BiCoTi in F$\bar{4}$3m by r2SCAN => density 9.764 g/cm³, ⟨d$_{NN}$⟩ 2.593 Å, length of lattice vector a 5.989 Å, ⟨d⟩ from the Ti site to its 4 NNs 2.593 Å
AlMg$_{2}$O$_{6}$Ta in Fm$\bar{3}$m by PBEsol => density 5.390 g/cm³, ⟨d$_{NN}$⟩ 2.018 Å, length of lattice vector a 7.574 Å, ⟨d⟩ from the Mg site to its 12 NNs 2.678 Å
Hf$_{3}$O$_{8}$Si in P2/m by PBEsol => density 8.530 g/cm³, length of lattice vector a 4.641 Å, b 3.104 Å, angle between the a and c axes of the conventional cell 91.38 degrees
Cr$_{3}$Pt in P6$_{3}$/mmc by r2SCAN => density 11.63 g/cm³, ⟨d$_{NN}$⟩ 2.456 Å, length of lattice vector a 5.364 Å, length of lattice vector c 4.025 Å, min. NN distance for Pt 2.644 Å
ordered IrPtGe$_{0.5}$Si$_{0.5}$ in P3m1 by PBE => density 15.48 g/cm³, ⟨d$_{NN}$⟩ 2.474 Å, length of lattice vector a 4.027 Å, length of lattice vector c 6.685 Å, d$_{avg}$ (Pt site to first-shell neighbours) 2.871 Å
double perovskite Ba$_{2}$O$_{6}$ScTa in Fm$\bar{3}$m, P4/mmm-ordered, unlike-pair fraction 100% by r2SCAN => density 7.061 g/cm³, ⟨d$_{NN}$⟩ 2.196 Å, length of lattice vector a 8.248 Å [experiment: Ba2O6ScTa (Fm-3m): a = 8.231 Å (X-ray powder diffraction)]
AgCo$_{2}$Pd$_{2}$Si$_{5}$ in P4mm by PBEsol => density 7.396 g/cm³, ⟨d$_{NN}$⟩ 2.496 Å, length of lattice vector a 2.803 Å, length of lattice vector c 16.54 Å, ⟨d⟩ from the Ag site to its 13 NNs 2.922 Å
Cd2SeTe in R-3m by PBEsol => density 7.253 g/cm³, ⟨d$_{NN}$⟩ 2.879 Å, length of lattice vector a 4.093 Å, length of lattice vector c 20.43 Å, ⟨d⟩ from the Cd site to its 6 NNs 2.914 Å